trigonal HfSi2C3 in P3m1 by HSE06 => calculated electronic band gap 1.71 eV
orthorhombic HfO2 in Pca21, +1% uniaxial strain along [100] by PBEsol (remark: without LO-TO splitting) => highest phonon wavenumber at q = 0 (without LO–TO splitting) 724 cm^-1; vs expt.: unstrained HfO2 (P21/c): highest zone-centre phonon 773 cm⁻¹ (Raman scattering)
tetragonal SrCo2Sn2 in I4/mmm by r2SCAN => atomic volume 20.9 A^3/atom
TiRh2Zn in Pmmm by PBEsol => mean density of states in a window of roughly ±0.2 eV centred on E_F 0.290 states/eV per atom, mean Fermi speed 2.417 10⁵ m/s, Voigt–Reuss–Hill shear modulus 79.46 GPa, Hill-averaged Young's modulus 211.6 GPa, directionally averaged bare plasma frequency 2.341 eV, basal-plane Drude plasma energy ħω_p 2.759 eV
KCN in Pmmn, +6.75% shear strain between [001] and [100] by SCAN0 => calculated electronic band gap 7.88 eV
tetragonal AgCuAl2Te4 in I-4 by r2SCAN => atomic volume 29.0 A^3/atom
rhombohedral MgCdPt2O6 in R3 by PBEsol => B_0 188 GPa
orthorhombic TaAgAl in Imma by r2SCAN => atomic volume 16.3 A^3/atom
orthorhombic Sr2MnO3 in Immm, +1% uniaxial strain along [010], other dimensions held by LDA => net spin moment 0.58 Bohr magnetons per atom
Y4In3GaSe2 in Pm by PET-OMAD-S (machine-learned potential) => atomic volume 24.0 A^3/atom
La2InFeO6 in R-3 by PBEsol (remark: not the ground state) => atomic volume 12.9 A^3/atom
Zn2SiGeSe6 in R3 by PBEsol+D3 (remark: doubtful: it includes the strain energy of another functional's geometry) => alloy formation enthalpy from the R-3 parent compounds ZnGeSe3 and ZnSiSe3 0.478 meV/atom
SrLaAgSSe2 in Cmcm by PET-OMAD-S (machine-learned potential) => enthalpy of formation -1.57 eV atom⁻¹
orthorhombic WTiO4 in Imm2 by PBEsol+DMFT => largest lasting magnetic moment of any d shell in the paramagnetic regime 0.055 μ_B, maximum instantaneous local moment of a d shell 1.282 μ_B, mass enhancement factor 1.048
rhombohedral In5Al2P4As3 in R3m, +0.8% biaxial strain in the (0001) plane by HSE06 => calculated electronic band gap 1.26 eV
monoclinic Al4TeSe2S in Pm by HSE06+D3(BJ) => calculated electronic band gap 1.60 eV
cubic CdRh2In in Fm-3m by mBEEF => atomic volume 16.2 A^3/atom
orthorhombic MgHgTe2 in Pmn21, at 3 GPa by HSE06 => atomic volume 32.3 A^3/atom
cubic Fe2Ni in Fd-3m by r2SCAN => net spin moment 2.05 Bohr magnetons per atom
tetragonal YNi2Cu4 in I4/mmm by SevenNet-l3i5 (machine-learned potential) => Voigt–Reuss–Hill shear modulus 40.05 GPa, Hill-averaged Young's modulus 108.3 GPa, elastic constant C11 162.5 GPa, elastic constant C12 118.3 GPa, elastic constant C13 78.39 GPa, elastic constant C33 220.2 GPa
trigonal WSSe in P-3m1, -1.6% biaxial strain in the (0001) plane by HSE06+D3(BJ) => calculated lowest direct bandgap 2.372 eV; vs expt.: WSSe (alloy, P63/mmc): optical gap 1.77 eV (1 layer, micro-photoluminescence peak)
reidite-type HfSiO4 by r2SCAN => lowest Γ-point phonon frequency excluding acoustic modes (imaginary reported as negative) 151.1 cm^-1, lattice thermal conductivity at 300 K, averaged over x, y and z 15.52 W/(m K), in-plane (⊥ c) lattice thermal conductivity at 300 K 17.72 W/(m K), phonon thermal conductivity along the c-axis at 300 K 11.13 W/(m K), isotopically pure lattice thermal conductivity κ_pure at 300 K, averaged over x, y and z 15.62 W/(m K); vs expt.: HfSiO4 (I41/amd): thermal conductivity 13.3 W/(m K) (polycrystal, 97.6% dense, 303 K, laser flash and hot disk)
rhombohedral CdO in R3m by LDA => atomic volume 15.8 A^3/atom; vs expt.: CdO (Fm-3m): volume 12.95 Å³/atom (diffraction)
monoclinic In6Bi2SbTe2Se in Cm by PBEsol (remark: doubtful: the cell and its end members may not have kept one structure) => alloy formation enthalpy from the C2/m parent compounds In6Sb3Te2Se and In6Bi3Te2Se -0.555 meV/atom
orthorhombic BeHgCdSe3 in Imm2 by PBEsol => harmonic mean of the directional hole effective masses 0.135 m_0, Voigt–Reuss–Hill shear modulus 20.44 GPa, Hill-averaged Young's modulus 54.97 GPa, VRH Poisson's ratio 0.345, longitudinal wave velocity of the polycrystalline aggregate 3.665 km/s
monoclinic KNaYScSe4 in P2/m by AM05 => ε_∞ (isotropic average) 6.308, n_∞ (orientational average) 2.512
tetragonal Au3Cu in P4/mmm by PBEsol => ab-plane ρ × λ 8.102 10⁻¹⁶ Ω m², ρ × λ parallel to the c axis 8.895 10⁻¹⁶ Ω m²
monoclinic BaPb2V6O18 in C2 by HSE06 => d_min(O–first shell) 1.619 Å, longest O–X distance (X = first-shell neighbor) 1.807 Å
RbAgTe in P-6m2 by HSE06 => calculated lowest direct bandgap 1.346 eV
triclinic ZnGe in P-1, on the lattice of AlGe by HSE06 => calculated electronic band gap 0.00 eV
trigonal NiAuPb2 in P-3m1, -1.2% biaxial strain in the (10-10) plane by PET-MAD-S 1.6 (machine-learned potential) => strain energy 2.136 meV/atom, avg. in-plane stress (+ = tension) -1.300 GPa
tetragonal SrAg5In in I-4m2 by MS-B86bl => calculated electronic band gap 0.00 eV